| compound | symmetry | system | theory | remark | result | experiment |
|---|---|---|---|---|---|---|
| SiH2Cl2 | Cmcm | - | r2SCAN+D4 | - | total magnetic moment per atom 0.00 μ_B/atom | - |
| hexagonal YFe2Co3 | P6/mmm | - | r2SCAN meta-GGA | - | total magnetic moment per atom 1.60 μ_B/atom | - |
| trigonal AgAlP2Se6 | P-31c | - | r2SCAN+rVV10 | - | average volume per atom 23.5 A^3/atom | - |
| LiIrF6 | R-3 | - | DFT (PBE) | - | D_calc 4.61 g/cc; energy above the lowest-energy combination of other phases -29 meV per atom; atomization energy per atom 3.90 eV per atom; DOS(EF) 1.20 per eV per atom | - |
| orthorhombic Sm3Ir2Pt2Al4 | Immm | - | DFT (PBE) | - | shear modulus of elasticity 29.6 GPa; Young's modulus of elasticity 82 GPa | - |
| orthorhombic YCoC2 | Amm2 | - | r2SCAN meta-GGA | - | ΔEf -0.38 eV per atom | - |
| orthorhombic Li2CaI4 | Pmn21 | - | r2SCAN+rVV10 | - | ΔEf -1.53 eV per atom | - |
| cubic iron(I) chloride | F-43m | - | r2SCAN+U+rVV10 | - | average volume per atom 20.7 A^3/atom | - |
| monoclinic KCo4O5 | C2/m | - | r2SCAN+U | - | D_calc 5.51 g/cc | - |
| Sr2Fe2O5 | Ima2 | - | r2SCAN meta-GGA | - | computed VBM–CBM gap 1.34 eV | Sr2Fe2O5 (Ima2): band gap 2.0 eV (film, optical transmission edge) |
| triclinic NbSiSe4Br4 | P-1 | - | HSE06 hybrid DFT | - | computed smallest direct gap 1.80 eV | - |
| MnO2 | I4/m | - | r2SCAN meta-GGA | - | D_calc 4.32 g/cc; energy above the lowest-energy combination of other phases 15 meV per atom; atomization energy per atom 4.96 eV per atom | density 4.21 g/cm³ (α); MnO2 (tetragonal, P42/mnm): cohesive energy 4.4716 eV per atom (0 K) |
| tetragonal Sr6Ni2O9 | I4/m | - | r2SCAN meta-GGA | - | D_calc 5.04 g/cc; energy above the lowest-energy combination of other phases 72 meV per atom; atomization energy per atom 5.09 eV per atom | - |
| hexagonal ZnMn3O4 | P63mc | - | r2SCAN+U | - | total magnetic moment per atom 0.00 μ_B/atom | - |
| monoclinic Sr8NiSn | C2 | - | r2SCAN meta-GGA | - | D_calc 3.10 g/cc; atomization energy per atom 2.30 eV per atom; DOS(EF) 0.63 per eV per atom | - |
| cubic Cs3Ag3Bi2 | I-43m | - | r2SCAN+rVV10 | - | ΔEf -0.18 eV per atom | - |
| skutterudite YOs4P12 | - | - | r2SCAN+rVV10 | - | ΔEf -0.67 eV per atom | - |
| monoclinic Cs4Tc6S13 | C2/c | - | HSE06 hybrid DFT | - | computed VBM–CBM gap 1.69 eV | - |
| SmZrF7 | P21 | - | PBE0 | 4f moments left out | total magnetic moment per atom 0.00 μ_B/atom | - |
| orthorhombic PtIrO4 | Cmmm | - | r2SCAN meta-GGA | - | average volume per atom 10.8 A^3/atom | - |
| tetragonal manganese nickel nitride | P4/nmm | - | r2SCAN+rVV10 | - | average volume per atom 11.5 A^3/atom | Mn3NiN (Pm-3m): volume 11.74 Å³/atom (diffraction) |
| cubic aurous oxide | Fd-3m | spin-restricted | DFT (PBE) | - | average volume per atom 34.8 A^3/atom | - |
| triclinic Na2Bi2Sc3F17 | P-1 | spin-restricted | r2SCAN+rVV10 | - | average volume per atom 14.7 A^3/atom | - |
| tetragonal AgIn3Sb2Te2 | P-4m2 | spin-restricted | r2SCAN+rVV10 | - | shear modulus of elasticity 17 GPa; Young's modulus of elasticity 46 GPa | - |
| KCuFeS2 | Cm | - | r2SCAN meta-GGA | - | ΔEf -0.83 eV per atom | - |
| monoclinic MgZnSi2O6 | C2/c | - | HSE06 hybrid DFT | - | computed smallest direct gap 6.21 eV | - |
| rhombohedral BiB2O3F3 | R3 | - | HSE06 hybrid DFT | - | total magnetic moment per atom 0.00 μ_B/atom | - |
| rhombohedral Cs2NaLuCl6 | R-3m | - | HSE06 hybrid DFT | - | computed VBM–CBM gap 6.86 eV | - |
| hexagonal Mo3B2S9 | P-62m | - | HSE06 hybrid DFT | - | computed VBM–CBM gap 1.44 eV | - |
| monoclinic CrAsTe3 | C2/m | - | r2SCAN+rVV10 | - | D_calc 6.19 g/cc; atomization energy per atom 3.11 eV per atom | - |
| rhombohedral Bi2MgSe4 | R-3m | - | r2SCAN+rVV10 | - | total magnetic moment per atom 0.00 μ_B/atom | - |
| Sc3CoPd2Al3 | P-62m | - | r2SCAN meta-GGA | - | maximum magnetic moment on an individual atom 1.08 μ_B; volume magnetization μ0M 0.09 T; absolute value of the spin polarization at EF 12 %; energy of the lowest non-ferromagnetic order relative to the ferromagnetic state 13 meV per magnetic atom | - |